We ran GW (G0W0 from PBE) on galena (lead sulphide) and found that its computed minimum direct band gap is 0.702 eV. Experiment gives it a smallest direct gap of 0.41 eV (rocksalt, 300 K).
We ran WC on 4H-carborundum (space group P63mc) and found that its computed minimum direct band gap is 3.272 eV. Experiment gives SiC (3C, F-43m) a smallest direct gap of 6.0 eV (298 K).
When Ge2SSe (space group Pmn21) (-1.5% biaxial strain in the (010) plane) is calculated with LDA, the computed minimum direct band gap is 0.816 eV. Experiment gives unstrained Ge2SSe (alloy, Pnma) a smallest direct gap of 1.38 eV (polarised absorption and photoreflectance).
When MgZnO2 (space group R-3m) is calculated with r²SCAN, the computed minimum direct band gap is 3.697 eV. When MgZnO2 (alloy, P63mc) is measured, the band gap is 4.5 eV (film).